formula	space group	system	functional	n at 589 nm including e–h interaction	lab value
orthorhombic SnZrO3	Amm2	-0.5% biaxial strain parallel to (010)	HSE06+BSE	2.618	-
high-temperature barium metasilicate	-	-3.6% biaxial strain parallel to (100)	HSE06+BSE	1.801	unstrained BaSiO3 (P212121): refractive index = 1.67
orthorhombic SbInO3	Pnma	-	G0W0+BSE	2.561	-
2H delafossite copper(I) aluminate	-	-	G0W0+BSE	2.648	-
orthorhombic MgZnSe2	Pmc21	-	HSE06+BSE	2.642	-
cubic ScPb2TaO6	Fm-3m	-	HSE06+BSE	2.657	ScPb2TaO6 (perovskite): refractive index = 2.589 (single crystal, at 457 nm, prism critical angle)
triclinic Zn3P2O8	P-1	uniaxially strained by -2.25% along [010], zero transverse strain	G0W0+BSE	1.765	-
spinel CdGa2O4	Fd-3m	at 4 GPa	HSE06+BSE	2.092	-
monoclinic Y2ZnSnO6	C2/m	using the Y2ZnPtO6 cell parameters	HSE06+BSE	2.049	-
orthorhombic zirconium oxide	Pbcn	-	HSE06+BSE	2.265	ZrO2 (phase not stated): refractive index = 2.17
rhombohedral KNaSrCaBr6	R3	-	HSE06+BSE	1.893	-
tetragonal GaAl4N5	I4/m	uniaxially strained by -4.5% along [100], zero transverse strain	HSE06+BSE	2.369	-
cubic SiN2	Pa-3	+1.2% biaxial strain parallel to (001)	HSE06+BSE	2.321	-
triclinic lithium tin trichloride	P1	-	G0W0+BSE	1.976	-
trigonal Ga2SiGeO6	P31m	at 12 GPa	HSE06+BSE	1.920	-
trigonal MgAl2GeO6	P-3m1	-0.8% biaxial strain parallel to (0001)	G0W0+BSE	1.696	-
orthorhombic aluminum tetraoxycarbide	Cmc21	+2% (001) biaxial strain, out-of-plane dimension fixed	G0W0+BSE	1.864	unstrained Al4CO4 (orthorhombic): refractive index = 1.985 (at 589 nm, least principal value)
trigonal CdGeTeO6	P312	-	HSE06+BSE	1.984	-
CdClI	P21/m	-	HSE06+BSE	2.275	-
matlockite-type bismuthyl bromide	-	-	HSE06+BSE	2.713	BiOBr (layered BiOBr, P4/nmm): refractive index = 2.2 (nanostructure, at 1550 nm, in the basal plane, spectral ellipsometry)
hexagonal xenon	P63/mmc	at 8 GPa	HSE06+BSE	2.005	Xe (solid, Fm-3m) at ambient pressure: refractive index = 1.49 (40 K)
wurtzite magnesium sulphide	P63mc	-	G0W0+BSE	2.097	MgS (B1, Fm-3m): refractive index = 2.271 (at 589 nm)
cubic Mg3ZnS4	P-43m	-	HSE06+BSE	2.293	-
tetragonal Ca2ZrO4	I4/mmm	-	G0W0+BSE	2.006	-
trigonal BaSrO2	P-3m1	-	HSE06+BSE	2.168	-
hexagonal magnesium selenide	P63/mmc	-	HSE06+BSE	2.529	MgSe (phase not stated): refractive index = 2.42 (at 589 nm)
B1 barium sulphide	-	-	G0W0+BSE	2.248	refractive index = 2.155 (B1, rock salt, at 589 nm)
Mg2GeO4	Fd-3m	at 7.5 GPa	HSE06+BSE	1.821	Mg2GeO4 (spinel, Fd-3m) at ambient pressure: refractive index = 1.768 (at 589 nm)
orthorhombic MgSi2O5	Cmcm	using the MgTi2O5 cell parameters	HSE06+BSE	1.885	-
corundum-type gallia	-	+1.2% biaxial strain parallel to (10-10)	HSE06+BSE	2.020	Ga2O3 (R-3c): refractive index = 2.01 (film, 269 nm, at 633 nm, spectroscopic ellipsometry)
BaSnO3	R-3m	-	HSE06+BSE	1.998	BaSnO3 (Pm-3m): refractive index = 2.07 (single crystal, at 800 nm, melt-grown, ellipsometry)
rhombohedral lanthanum aluminum oxide	R-3c	-1% biaxial strain parallel to (10-10)	HSE06+BSE	2.148	unstrained LaAlO3 (R-3c): refractive index = 2 (at 1240 nm, spectroscopic ellipsometry)